First-principles data

WC run on Pt3Hg in Pm-3m, biaxially strained by -0.8% in the (111) plane finished: density of states within about 0.2 eV of the Fermi level = 1.000 states/eV per atom, mean Fermi velocity = 3.816 10⁵ m/s
LDA run on GaSe, atomically thin sheet, -2% equibiaxial in-plane strain finished: energy relative to the unstrained cell = 7.873 meV/atom, mean in-plane stress, positive in tension = -2.206 N/m
r2SCAN run on SiO2 in Imma finished: volume = 18.5 Å³/atom; vs measured: SiO2 (P3221): volume 12.56 Å³/atom (diffraction)
MACE-MPA-0 (machine-learned potential) run on TaHfC2 in P4/mmm finished: elastic constant C44 = 211.6 GPa, Poisson's ratio (Hill average) = 0.216, longitudinal speed of sound in a polycrystal = 6.862 km/s, transverse speed of sound in a polycrystal = 4.132 km/s, elastic Debye temperature = 597.7 K
PBEsol run on KLuS2 in R-3m finished: static permittivity = 12.0
PBEsol run on KScIrO4 in I4mm finished: volume = 12.4 Å³/atom
PBEsol run on Ag2Li2Ta3NbO12 in R3, biaxially strained by +1.6% in the (0001) plane finished: volume = 11.6 Å³/atom
PET-OMat-S (machine-learned potential) run on HgGeSeTe in P4/mmm finished: volume = 26.3 Å³/atom
PBE run on Na3Cl2I in P-3m1, biaxially strained by +2.4% in the (0001) plane finished: static permittivity = 8.4
MEAM (force field) run on MnFeCo3Ni3 in P4mm, biaxially strained by +2.25% in the (001) plane finished: energy relative to the unstrained cell = 8.347 meV/atom, mean in-plane stress, positive in tension = 5.106 GPa
PET-MAD-S 1.6 (machine-learned potential) run on Sn6C5Ge in R3 finished: bulk modulus = 109 GPa
PBEsol run on Ge7Si in C2/m, biaxially strained by +0.5% in the (001) plane finished: volume = 22.7 Å³/atom